Simulation summary

In experiments on GaO4P (P3121), the volume is 12.74 Å³/atom (293 K, diffraction). According to PET-OMat-S+D3(BJ) (machine-learned potential), α-GaO4P (P3_121) has a V/N of 12.9 Å³/atom.
According to rSCAN, monoclinic Al5CuNi2 (Pm) has a V/N of 13.2 Å³/atom.
At the SevenNet-0 (machine-learned potential) level, cubic CLuRu3 (Pm-3m) shows a V/N of 14.1 Å³/atom.
According to DFT-PBE, LiFeO2 (P63mc) (+1.5% biaxial strain in the (0001) plane) (remark: not the ground state) has a V/N of 9.6 Å³/atom.
At the SevenNet-l3i5 (machine-learned potential) level, Ga2Al3N5 (R3m) shows a V/N of 11.1 Å³/atom.
According to CHGNet 0.3.0 (machine-learned potential), monoclinic HfO8V3 (C2/m) has a V/N of 10.9 Å³/atom.
According to MACE-MPA-0 (machine-learned potential), rhombohedral ordered PbTe0.5S0.5 (R-3m) has a V/N of 31.3 Å³/atom.
At the CHGNet 0.3.0 (machine-learned potential) level, Y3Ni13B2 (P6/mmm) (+1% biaxial strain in the (0001) plane) shows a V/N of 12.9 Å³/atom.
At the DFT-PBEsol level, orthorhombic Al2InP3 (Imm2) shows a V/N of 21.9 Å³/atom.
According to MACE-MPA-0 (machine-learned potential), tetragonal NbO6PbSr2 (P4mm) has a V/N of 16.2 Å³/atom.
According to GFN1-xTB (tight binding), NbW3S4Se4 (Pm) (-0.75% uniaxial strain along [010]) has a V/N of 17.5 Å³/atom.
At the DFT-PBE level, rhombohedral Al2N5Sc2Y (R3m) shows a V/N of 10.9 Å³/atom.
At the MACE-MPA-0 (machine-learned potential) level, orthorhombic As4HfIr3Rh3 (Amm2) shows a V/N of 15.9 Å³/atom.
According to MACE-MPA-0 (machine-learned potential), orthorhombic O6PbSnZr2 (Pmm2) has a V/N of 15.2 Å³/atom.
At the DFT-r2SCAN level, CaAl2HfO6 (P4/mmm) shows a V/N of 9.6 Å³/atom.
At the rev-vdW-DF2 level, trigonal MoS3SeTa (P3m1) shows a V/N of 19.2 Å³/atom.
At the DFT-PBEsol level, cubic NbNiSi (F-43m) shows a V/N of 14.7 Å³/atom.
At the PET-OMat-S (machine-learned potential) level, orthorhombic GeMoSi3Ti (Amm2) shows a V/N of 14.3 Å³/atom.
When PtZn (P4/mmm) is measured, the volume is 14.40 Å³/atom (diffraction). At the DFT-PBE level, L10 PtZn shows a V/N of 14.6 Å³/atom.
At the rev-vdW-DF2 level, hexagonal Al2GeO6Zn (P-6m2) (under 4.5 GPa) shows a V/N of 10.2 Å³/atom.
According to PET-OMAD-S (machine-learned potential), cubic B3GaP4 (P-43m) has a V/N of 13.5 Å³/atom.
At the PET-OMAD-S+D3(BJ) (machine-learned potential) level, trigonal Ga4In4SSe7 (P3m1) (under 4 GPa) shows a V/N of 22.7 Å³/atom.
According to DFT-PBEsol, orthorhombic C2NbW (Pmm2) has a V/N of 10.8 Å³/atom.
At the DFT-PBEsol level, trigonal Co3Ge4Ni4 (P3m1) shows a V/N of 11.9 Å³/atom.